First-principles data

GW (G0W0 from PBE) predicts that Ga4AsP3 (space group P-43m) has a calculated minimum vertical band gap of 1.832 eV.

GW (G0W0 from PBE) predicts that ilmenite-type lithium niobate (space group R-3) has a calculated minimum vertical band gap of 5.743 eV. In experiments on LiNbO3 (R3c), the smallest direct gap is 4.0 eV (single crystal, 298 K, direct transition).

GW (G0W0 from PBE) gives InGa2BN4 (space group Cm) (at 20 GPa) a calculated minimum vertical band gap of 2.376 eV.

HSE03 predicts that Sr2ZrTiO6 (space group I4/m) has a calculated minimum vertical band gap of 3.957 eV.

r2SCAN+D3(BJ) predicts that demicheleite-(I) (BiSI) (space group Pnma) has a calculated minimum vertical band gap of 2.142 eV. Experiment gives it a smallest direct gap of 1.63 eV (room-temperature photoluminescence peak).

GW (G0W0 from PBE) gives moschelite (mercurous iodide) (space group I4/mmm) (external pressure of 1 GPa) a calculated minimum vertical band gap of 2.542 eV.

MS2 predicts that CsPbI2Br (space group P4/mmm) (external pressure of 1 GPa) has a calculated minimum vertical band gap of 1.124 eV.

PBE0@PBE gives HgZn3S4 (space group P3m1) (+2% biaxial strain in the (10-10) plane, other dimensions held) a calculated minimum vertical band gap of 2.463 eV.